PBE+D3(BJ) run on Cs2SiTe4 (space group P-1) finished: ΔEf = -0.58 eV atom⁻¹
WC run on TiTaNbC3 (space group P-3m1), P-3m1 ordering, 0% unlike pairs (remark: doubtful: it includes the strain energy of another functional's geometry) finished: ΔEf = -0.77 eV atom⁻¹
LDA run on Ba2Sn2Se3Te3 (space group Cm) finished: ΔEf = -0.80 eV atom⁻¹
revPBE run on AlGa3O6 (space group Cm) (remark: doubtful: it includes the strain energy of another functional's geometry) finished: ΔEf = -1.96 eV atom⁻¹
GGA-PBE run on AuGaSe2 (space group P3m1) finished: ΔEf = -0.23 eV atom⁻¹
PET-OMat-S (machine-learned potential) run on zinc-blende GaN (space group F-43m) (remark: doubtful: it includes the strain energy of another functional's geometry) finished: ΔEf = -0.51 eV atom⁻¹ [experiment: GaN (P63mc): formation enthalpy = -100 kJ/mol, or -0.54 eV/atom]
MACE-MPA-0 (machine-learned potential) run on AuInSSe (space group I212121) finished: ΔEf = -0.31 eV atom⁻¹
WC run on AsTaO4 (space group Pmn21) (remark: doubtful: it includes the strain energy of another functional's geometry) finished: ΔEf = -2.00 eV atom⁻¹
SevenNet-l3i5 (machine-learned potential) run on Li4NbCu3O8 (space group C2/m) finished: ΔEf = -1.51 eV atom⁻¹
GGA-PBE run on SiGe (space group Pmma) finished: ΔEf = 0.02 eV atom⁻¹
GGA-PBE run on alpha-manganese arsenide finished: ΔEf = -0.22 eV atom⁻¹ [experiment: formation enthalpy = -13.7 kcal/mol, or -0.297 eV/atom (298 K)]
SCAN run on zincite (zinc oxide) (remark: doubtful: it includes the strain energy of another functional's geometry) finished: ΔEf = -1.65 eV atom⁻¹ [experiment: formation enthalpy = -348.3 kJ/mol (zincite, 298 K)]